Calculated properties

Within GAM, Ni₃In₂Se₂ in R3̄m (under 16 GPa pressure) is found to have a volume of 15 Å³ per atom.
Li₃Ti₃Ir₃Sn₂Si in Imm2 was studied in mBEEF, where its volume equals 14 Å³ per atom.
ordered PbGe₀.₂₅Sn₀.₇₅ in Cmm2 (+1.2% [001] uniaxial strain) was studied in PET-MAD-S 1.6 (machine-learned potential), where its volume equals 37 Å³ per atom.
Fe₂Mn₅CoAl₄ in I4mm was studied in r2SCAN, where its volume equals 13 Å³ per atom.
Within PBEsol, In₃Al₃P₂As₄ in P3m1 is found to have a volume of 25 Å³ per atom.
Within PBEsol, Li₂Ge₂AsP in Pm is found to have a volume of 19 Å³ per atom.
InGaAl2P4 in Cm (-1.5% biaxial strain in the (001) plane) was studied in MACE-MPA-0+D3(BJ) (machine-learned potential), where its volume equals 21 Å³ per atom.
orthorhombic LaScO₃ (under biaxial strain of -0.8% in the (001) plane) was studied in PBEsol, where its volume equals 13 Å³ per atom. In experiments on unstrained LaScO3 (Pnma), the volume is 13.31 Å³/atom (diffraction).
Within HSE12s, InGa2B2Sb5 in R3m is found to have a volume of 25 Å³ per atom.
Within B3LYP+SOC, Ag2CdI4 in I-42m is found to have a volume of 44 Å³ per atom.
Within MACE-MPA-0 (machine-learned potential), ZrTaW₂Si₂ in Fmm2 is found to have a volume of 16 Å³ per atom.
Within HSE12, YZrAs₂ in C2/m is found to have a volume of 22 Å³ per atom.
Within HSEsol, ordered Ge₀.₄Sn₀.₆ in R3m is found to have a volume of 29 Å³ per atom.
Mg₄TaNbN₆ in Cm (under biaxial strain of +1.6% in the (100) plane) was studied in r2SCAN, where its volume equals 13 Å³ per atom.
MgLu₃N in Pm3̄m was studied in PET-OMAD-S (machine-learned potential), where its volume equals 20 Å³ per atom.
Within PET-OMat-S (machine-learned potential), YInSc₂Te₂ in P4mm (under biaxial strain of -0.8% in the (001) plane) is found to have a volume of 27 Å³ per atom.
α-WSnO₄ (under biaxial strain of +0.75% in the (100) plane) was studied in r2SCAN+SOC, where its volume equals 14 Å³ per atom. When unstrained WSnO4 (Pnna) is measured, the volume is 13.65 Å³/atom (diffraction).
Within r2SCAN-L, BaLu2O3 in P-3m1 is found to have a volume of 16 Å³ per atom.
Within HSEsol, SrPdF₆ in Fm3̄m (under biaxial strain of +1% in the (001) plane) is found to have a volume of 20 Å³ per atom.
Cu₂HgSiSTeSe₂ in Cm was studied in PET-OMat-S (machine-learned potential), where its volume equals 24 Å³ per atom.
Cd3Hg3Se2S4 in Cm was studied in r2SCAN, where its volume equals 27 Å³ per atom.
Within r2SCAN, MgRhZn in Amm2 is found to have a volume of 15 Å³ per atom.
MgZnSn₂O₆ in Imm2 was studied in PBEsol, where its volume equals 17 Å³ per atom.
Hf₄Nb₄InGa in Cmmm was studied in HSE06, where its volume equals 20 Å³ per atom.